hexagonal Fe3Ge, +2.4% uniaxial deformation along [0001] by r2SCAN-L -> density of states N(E) averaged over approximately EF ± 0.2 eV 0.518 states/eV per atom, spin polarization near the Fermi level -22.00 %, max. atomic spin moment ms 2.276 Bohr magnetons; vs lab value: unstrained Fe3Ge (hexagonal kagome, Mn3Sn type, P63/mmc): ordered moment 2 μB (for Fe)
PdAuIn in Imma, orthorhombic by SCAN+rVV10 (remark: doubtful) -> density of states N(E) averaged over approximately EF ± 0.2 eV 0.237 states/eV per atom
PuOF in P4/nmm, tetragonal by DFT-PBEsol (remark: doubtful) -> density of states N(E) averaged over approximately EF ± 0.2 eV 1.645 states/eV per atom, spin polarization near the Fermi level 100 %, max. atomic spin moment ms 4.298 Bohr magnetons
MnFePtNi5 in Amm2, orthorhombic, +3% uniaxial deformation along [100] by SCAN+rVV10 -> density of states N(E) averaged over approximately EF ± 0.2 eV 0.426 states/eV per atom, spin polarization near the Fermi level -30.43 %, max. atomic spin moment ms 3.701 Bohr magnetons
IrRu5 in Cmmm, orthorhombic by DFT-PBEsol -> density of states N(E) averaged over approximately EF ± 0.2 eV 0.973 states/eV per atom
VSn2S6 in R-3, rhombohedral by r2SCAN+rVV10 -> density of states N(E) averaged over approximately EF ± 0.2 eV 0.360 states/eV per atom
CsRbNbCl4Br2 in I-4m2, tetragonal, +3% strain along [001], no Poisson relaxation by r2SCAN-L -> density of states N(E) averaged over approximately EF ± 0.2 eV 1.298 states/eV per atom
AgNiS2 in P6_3/mmc, hexagonal by DFT-PBEsol -> density of states N(E) averaged over approximately EF ± 0.2 eV 0.604 states/eV per atom
AlRu7 in P2/m by DFT (r2SCAN) -> density of states N(E) averaged over approximately EF ± 0.2 eV 1.003 states/eV per atom
MnFePb2 in P4/mmm, tetragonal by DFT-PBEsol -> density of states N(E) averaged over approximately EF ± 0.2 eV 0.965 states/eV per atom, average Fermi velocity 3.267 10⁵ m/s, spin polarization near the Fermi level -58.21 %, max. atomic spin moment ms 3.585 Bohr magnetons
AuVSe2 in R-3m, rhombohedral, at 15 gigapascals by DFT (r2SCAN) -> density of states N(E) averaged over approximately EF ± 0.2 eV 0.360 states/eV per atom, average Fermi velocity 4.102 10⁵ m/s
RaCr2Bi2 in I4/mmm, tetragonal by hybrid DFT (HSE06) -> density of states N(E) averaged over approximately EF ± 0.2 eV 0.333 states/eV per atom, max. atomic spin moment ms 3.949 Bohr magnetons
La2PdCu in P4/mmm, tetragonal by DFT (LDA) -> density of states N(E) averaged over approximately EF ± 0.2 eV 1.026 states/eV per atom, average Fermi velocity 3.834 10⁵ m/s
RuPd3Pt2Si3 in Amm2, orthorhombic by hybrid DFT (HSE06) -> density of states N(E) averaged over approximately EF ± 0.2 eV 0.359 states/eV per atom, Hill shear modulus 57.39 GPa, polycrystalline Young's modulus (Hill) 157.7 GPa, νH 0.374, aggregate compressional wave velocity VP 4.946 km s⁻¹, polycrystalline transverse sound velocity 2.218 km s⁻¹
BaTiP2 in R-3m, rhombohedral, lattice fixed to that of BaHfP2 by hybrid DFT (HSE06) -> density of states N(E) averaged over approximately EF ± 0.2 eV 0.123 states/eV per atom, Hill shear modulus 38.01 GPa, polycrystalline Young's modulus (Hill) 92.33 GPa, C11 96.38 GPa, C12 26.04 GPa, C13 30.30 GPa
Zn4SeTe3 in Cmmm, orthorhombic by SCAN+rVV10 -> density of states N(E) averaged over approximately EF ± 0.2 eV 0.400 states/eV per atom
ScRuC2 in P4/nmm, tetragonal by PBEsol+SOC -> density of states N(E) averaged over approximately EF ± 0.2 eV 0.531 states/eV per atom
hcp Cr in P6_3/mmc, hexagonal by r2SCAN-L -> density of states N(E) averaged over approximately EF ± 0.2 eV 1.423 states/eV per atom, average Fermi velocity 3.360 10⁵ m/s, energy relative to bcc 429.9 meV atom⁻¹
Sr2Pd3Sb4 in P-4m2, tetragonal by hybrid DFT (HSE06) -> density of states N(E) averaged over approximately EF ± 0.2 eV 0.336 states/eV per atom
TaMo8 in I4/mmm, tetragonal, at 6 gigapascals by DFT-PBEsol (remark: doubtful: the k-mesh, or the interpolation on it, may be too coarse) -> density of states N(E) averaged over approximately EF ± 0.2 eV 0.548 states/eV per atom
Fe6GaGe in P-6m2, hexagonal, (0001) biaxial strain, ε∥ = -3%, ε⊥ = 0 by DFT-PBEsol -> density of states N(E) averaged over approximately EF ± 0.2 eV 0.879 states/eV per atom, spin polarization near the Fermi level 6.76 %, max. atomic spin moment ms 1.948 Bohr magnetons, strain-induced change in total energy 31.93 meV atom⁻¹, average in-plane stress (tensile positive) -15.14 GPa
Pb2TiBiSe6 in R-3, rhombohedral, (0001)-plane biaxial strain: -3% by hybrid DFT (HSE06) -> density of states N(E) averaged over approximately EF ± 0.2 eV 0.321 states/eV per atom
SrPdPb3 in I4mm, tetragonal by OFR2 (remark: doubtful) -> density of states N(E) averaged over approximately EF ± 0.2 eV 0.361 states/eV per atom
LaCoGe in P4/nmm, -0.75% biaxial strain in the (001) plane by hybrid DFT (HSE06) -> density of states N(E) averaged over approximately EF ± 0.2 eV 0.588 states/eV per atom, spin polarization near the Fermi level -17.86 %, max. atomic spin moment ms 0.950 Bohr magnetons